First-principles data

Ce4FeCo3Si4 (P-42m) was studied in r²SCAN, where its V/N equals 18.6 Å3/atom.

Fe$_{4}$CoSn$_{4}$ (I4/m) was studied in r²SCAN, where its V/N equals 18.7 Å3/atom.

Hf(CN$_{2}$)$_{2}$ (R$\bar{3}$) was studied in r²SCAN, where its V/N equals 14.8 Å3/atom.

Within r²SCAN, Ba$_{26}$LaO$_{27}$ (Fm$\bar{3}$m) is found to have a V/N of 21.1 Å3/atom.

Ge$_{4}$As$_{2}$Te$_{7}$ (R$\bar{3}$m) was studied in r2SCAN+rVV10, where its V/N equals 27.1 Å3/atom.

RbSc2Hf5N8 (P-3m1) was studied in r²SCAN, where its V/N equals 12.7 Å3/atom.

PdHf$_{7}$O$_{16}$ (P1) was studied in r²SCAN, where its V/N equals 11.2 Å3/atom.

Within HSE, Mg$_{2}$AlGeAs$_{3}$Te (P2$_{1}$) is found to have a V/N of 26.2 Å3/atom.

Within r²SCAN, Li$_{4}$CaW$_{3}$O$_{12}$ (P2/c) is found to have a V/N of 11.0 Å3/atom.

Within r²SCAN, Mg$_{2}$Zn(CN$_{2}$)$_{3}$ (R$\bar{3}$c) is found to have a V/N of 10.8 Å3/atom.

TiTaMo (I4mm) was studied in r²SCAN, where its V/N equals 16.7 Å3/atom.

Rh$_{2}$TlAs$_{2}$ (P4/nmm) was studied in r²SCAN, where its V/N equals 19.1 Å3/atom.

Mg$_{4}$As$_{2}$Te (Fd$\bar{3}$m) was studied in r²SCAN, where its V/N equals 26.3 Å3/atom.

Within HSE06+D3, Cd2SnS4 (I-42m) is found to have a V/N of 25.2 Å3/atom.

Within r²SCAN, Ti$_{5}$TaW$_{3}$ (P31m) is found to have a V/N of 16.5 Å3/atom.

Within r²SCAN, RbTa8C4O2Se6 (P-3m1) is found to have a V/N of 20.9 Å3/atom.

Within HSE06+D3, Zn5SeS4 (R3m) is found to have a V/N of 19.8 Å3/atom.

Within r2SCAN+U, Y$_{7}$GeW$_{8}$O$_{32}$ (P1) is found to have a V/N of 12.5 Å3/atom.

Within r2SCANh, Ag$_{16}$PdTa$_{15}$O$_{47}$F (P1) is found to have a V/N of 12.0 Å3/atom.

W2P (Pnma) was studied in r²SCAN, where its V/N equals 14.9 Å3/atom.

Na$_{2}$MgCl$_{4}$ (Pbam) was studied in r2SCAN+rVV10, where its V/N equals 21.7 Å3/atom.

Within r²SCAN, Cs$_{2}$Na$_{2}$SnSi$_{11}$As$_{10}$P$_{2}$ (Pm) is found to have a V/N of 28.0 Å3/atom.

Within r²SCAN, Os$_{3}$Te$_{2}$Se$_{6}$ (R$\bar{3}$) is found to have a V/N of 21.9 Å3/atom.

Within GGA-PBEsol, KNa$_{2}$SbO$_{4}$ (P2/c) is found to have a V/N of 13.4 Å3/atom.

Within r2SCAN+U, monazite CePO$_{4}$ is found to have a V/N of 12.6 Å3/atom. In experiments on it, the volume is 12.37 Å³/atom (diffraction).

Sr$_{2}$CuPaO$_{6}$ (P2$_{1}$/c) was studied in r²SCAN, where its V/N equals 13.7 Å3/atom.

Within r²SCAN, BiAsO$_{3}$ (P2$_{1}$/c) is found to have a V/N of 17.0 Å3/atom.

Within r²SCAN, La$_{2}$CeYTi$_{2}$O$_{10}$ (Pmn2$_{1}$) is found to have a V/N of 14.8 Å3/atom.

Within r²SCAN, Sr$_{23}$O$_{22}$(O$_{2}$)$_{2}$ (P4/mmm) is found to have a V/N of 17.3 Å3/atom.

Within r²SCAN, Mn$_{3}$SnSb (C2/m) is found to have a V/N of 19.2 Å3/atom.

Mg$_{4}$Ti$_{3}$O$_{10}$ (I4$_{1}$/a) was studied in HSE, where its V/N equals 11.0 Å3/atom.

ZnBePN3 (Cc) was studied in r2SCAN+rVV10, where its V/N equals 9.0 Å3/atom.